B6 Eu1 in Pm-3m, #221 by revPBE → V/N 10.4 Å3/atom; vs observed: volume 10.51 Å³/atom (diffraction)
double perovskite Ba2GdNbO6 in I4/m, #87 by PBE0 (remark: of the electrons alone, at long wavelengths) → refractive index 2.06, birefringence 0.0167
3R-InSe by BEEF-vdW → V/N 33.1 Å3/atom
Ga1 P1 by HSE06+D3 → lattice parameter a 5.405 Å; vs observed: a = 5.45 Å (zincblende, table headed low temperature)
rock salt BaTe by vdW-DF-cx → lattice parameter a 6.959 Å; vs observed: a = 7 Å (cF8)
Bi1 P1 S4 in Ibca, #73 by revPBE+D3 → formation enthalpy -0.36 eV atom⁻¹
wurtzite CdS in P63mc, #186 by HSEsol (remark: the highest polar mode's) → TO(Γ) frequency 242 cm^-1; vs observed: zone-centre TO phonon 240 cm⁻¹
khatyrkite (CuAl2) by AM05 → second-order elastic constant C33 211 GPa, second-order elastic constant C44 29.9 GPa, second-order elastic constant C66 53.0 GPa
orthorhombic HoCoO3, geometry: r2SCAN+U by B3LYP (remark: 4f levels left out) → calculated minimum direct band gap 3.38 eV
L12 NbRh3 by DFT (r2SCAN) → V/N 14.5 Å3/atom; vs observed: volume 14.34 Å³/atom (diffraction)
zircon-type GdVO4 by vdW-DF2 → incompressibility 117 GPa; vs observed: bulk modulus 114.6 GPa (powder, ultrasonic measurements)
chalcopyrite CuAlTe2, after r2SCAN+rVV10 structural relaxation by CAM-B3LYP → calculated energy gap 4.79 eV; vs observed: band gap 2.06 eV (chalcopyrite, 300 K)
spinel Ni3S4 by AM05 → lattice parameter a 9.304 Å; vs observed: a = 9.48 Å
rock salt BaSe in Fm-3m, #225 by optB88-vdW → orientation-averaged shear modulus G 22.5 GPa, isotropic modulus of elasticity E 56.7 GPa, ν_iso 0.260, second-order elastic constant C11 92.0 GPa, second-order elastic constant C12 13.0 GPa, second-order elastic constant C13 13.0 GPa
B1 Bi3 O9 Te1 in P63, #173 by DFT (r2SCAN) → lattice parameter a 8.796 Å, lattice parameter c 5.865 Å; vs observed: a = 8.751, c = 5.898 Å (293 K, diffraction)
HgCr2S4 in Fd-3m by DFT-PBEsol (remark: the same as without the splitting, since it is a metal in PBEsol) → highest Γ-point phonon frequency including LO-TO splitting 377 cm^-1
rock-salt EuTe in Fm-3m by r²SCAN0 → V/N 36.6 Å3/atom; vs observed: volume 35.68 Å³/atom (diffraction)
Co3Al2Si3O12 garnet by revTPSS → calculated minimum direct band gap 1.97 eV
aragonite-type SrCO3 by PBE0, Reuss's bound, as under hydrostatic pressure → incompressibility 58 GPa; vs observed: bulk modulus 62 GPa (powder, high-pressure X-ray diffraction)
stannite Cu2CoSnS4 by BEEF-vdW (remark: without LO-TO splitting) → maximum zone-center phonon frequency (no LO-TO splitting) 311 cm^-1
C14 YOs2 by revPBE+D3 → lattice parameter a 5.268 Å, lattice parameter c 8.757 Å; vs observed: a = 5.307, c = 8.786 Å (MgZn2 type (C14))
rock salt KBr by PET-OMat, harmonic, on a structure that the potential relaxed and DFT didn't → TO(Γ) frequency 99.6 cm^-1; vs observed: zone-centre TO phonon 113 cm⁻¹ (rock-salt, single crystal, from assignment of second-order Raman spectra)
orthorhombic EuMnO3 by PBE0 → formation enthalpy -2.51 eV atom⁻¹
Ca(OH)2 in P-3m1 by DFT-PBEsol (remark: without LO-TO splitting) → maximum zone-center phonon frequency (no LO-TO splitting) 3660 cm^-1; vs observed: highest zone-centre phonon 3645 cm⁻¹ (brucite type, powder, infrared spectroscopy)